Calculated properties

Q: What does PBE0 give for Ba substituting for Ca in CaAl2S4 in I422 (1 in 4)?
A: The calculated max. energy gap near EF is 5.319 eV and the calculated gap between the highest occupied and lowest unoccupied levels is 5.319 eV.
Experimentally, CaAl2S4 (Fddd) has an optical gap of 4.83 eV (at 13 K, by optical absorption, on a single crystal).

Q: What does M11 give for CdIn2GeN4 in I-42m?
A: The calculated max. energy gap near EF is 6.281 eV and the calculated gap between the highest occupied and lowest unoccupied levels is 6.281 eV.

Q: What does rVV10 give for SnGe3Te4 in Pm?
A: The calculated max. energy gap near EF is 0.517 eV and the calculated gap between the highest occupied and lowest unoccupied levels is 0.517 eV.

Task: estimate the PBEsol+D3(BJ) result for Cu substituting for Mg (site 1 of 2) in Mg2SnGeN4 in Pc (25% Cu).
Answer: calculated max. energy gap near EF 0.892 eV and calculated gap between the highest occupied and lowest unoccupied levels 0.000 eV